Simulation summary

BaMn2Bi2 (I4/mmm), at 0.5 GPa by optB86b-vdW → magnetic moment 0.0 μB per atom
Ba3Ti2O7 (Fmm2), -1.5% uniaxial strain along [010] by DFT-r2SCAN → static dielectric constant 31
BaZrF6 (Cmme) by DFT-PBEsol → formation energy -3.9 eV per atom
tetragonal LaAuAl5 (P4/mmm, no. 123) by r²SCAN+SOC → formation energy -0.4 eV per atom
hexagonal YNiSi (P-6m2, no. 187) by SevenNet-l3i5 (machine-learned potential) (remark: doubtful: it relaxed to a cell whose proportions differ from the given one's by over 8%) → volume 18 Å³ per atom
orthorhombic MgGeAs2 (Pna2_1, no. 33) by r²SCAN+rVV10 → formation energy -0.3 eV per atom
trigonal Ga2Al4N5P (P3m1, no. 156), +1.5% biaxial strain in the (11-20) plane by HSEsol+SOC → volume 12 Å³ per atom
trigonal Cu2ZrBi2 (P-3m1, no. 164) by HSE12 (remark: without LO-TO splitting) → highest zone-center phonon 204 cm⁻¹
monoclinic BiAsTe3 (Cm, no. 8) by HSE06+D3(BJ) → theoretical band gap 0.5 eV
rhombohedral ordered Mg0.25Cd0.5Zn0.25Se (R3m, no. 160) by r²SCAN+D4 (remark: without LO-TO splitting) → highest zone-center phonon 309 cm⁻¹
Ba2Nb2O7 (C2/m), at 16 GPa by DFT-PBEsol → volume 13 Å³ per atom
tetragonal TaAl2W3 (P4/mmm, no. 123) by DFT (LDA) → formation energy 0.1 eV per atom
Zn2HfSiO6 (R3) by r²SCAN+D3(BJ)-ATM → formation energy -2.6 eV per atom
orthorhombic In3P2Sb (Imm2, no. 44), on the lattice of In3P2As by HISS → theoretical smallest direct gap 1.332 eV
cubic Sr3BiBr3 (Pm-3m, no. 221) by PET-MAD-S 1.6 (machine-learned potential) → volume 38 Å³ per atom
cubic MgRuIrGa (F-43m, no. 216) by r²SCAN+SOC → density of states within about 0.2 eV of the Fermi level 0.788 states/eV per atom, mean Fermi velocity 5.139 10⁵ m/s
orthorhombic ordered Zn0.2Cd0.8S0.2Se0.8 (Imm2, no. 44) by Stillinger-Weber (force field) → lowest optical phonon at the zone centre (negative if imaginary) 56.47 cm⁻¹
rhombohedral RbIrF6 (R-3m, no. 166) by SevenNet-0 (machine-learned potential) → lowest optical phonon at the zone centre (negative if imaginary) -39.28 cm⁻¹
cubic NiGaSn (F-43m, no. 216) by DFT (LDA) → formation energy -0.3 eV per atom
tetragonal YAu2Si2 (I4/mmm, no. 139) by vdW-DF3-opt1 → density of states within about 0.2 eV of the Fermi level 0.241 states/eV per atom
rhombohedral SrGa3 (R-3m, no. 166) by PET-OMat-S (machine-learned potential) → elastic constant C44 21.91 GPa, Poisson's ratio (Hill average) 0.286, longitudinal speed of sound in a polycrystal 3.198 km/s, transverse speed of sound in a polycrystal 1.750 km/s, elastic Debye temperature 199.8 K
trigonal Ti6O (P-31m, no. 162), -1% biaxial strain in the (11-20) plane by DFT-HSE06 → volume 15 Å³ per atom; vs expt.: unstrained Ti6O (P-31m): volume = 15.43 Å³/atom (diffraction)
cubic AuSnSb (P2_13, no. 198) by PET-OMat-S (machine-learned potential) → bulk modulus 72 GPa
tetragonal Hf3NbN4 (I4/mmm, no. 139) by PET-OMAD-S (machine-learned potential) → lowest optical phonon at the zone centre (negative if imaginary) -44.75 cm⁻¹